DFT results

Compound & Symmetry & Case & expt. & Theory & Net moment [μB per atom] \\
\hline
Co & Fm-3m & ferromagnetic configuration & Co (fcc, Fm-3m): saturation moment per atom = 1.7 μB (bulk phase value) & DFT (LDA) & 1.52 \\
CuFe₂MnGe₂ & P3m1 & - & - & DFT-PBEsol & 0.92 \\
HoAuSn & F-43m & +2% biaxial strain in the (001) plane & - & DFT-PBEsol & 1.23 \\
CdHgNi4O8 & F-43m & - & - & DFT-PBE & 0.28 \\
Zn₃Mn & P4/mmm & (100) biaxial strain, ε = +0.75% & - & DFT-PBE & 0.00 \\
L10 PtCo & P4/mmm & - & net moment = 1.2 μB/atom & DFT-PBEsol & 1.10 \\
CuCoTi₂ & P4/mmm & - & - & WC & 0.09 \\
Mn4Nb2O9 & P-3c1 & - & - & DFT-r2SCAN & 0.00 \\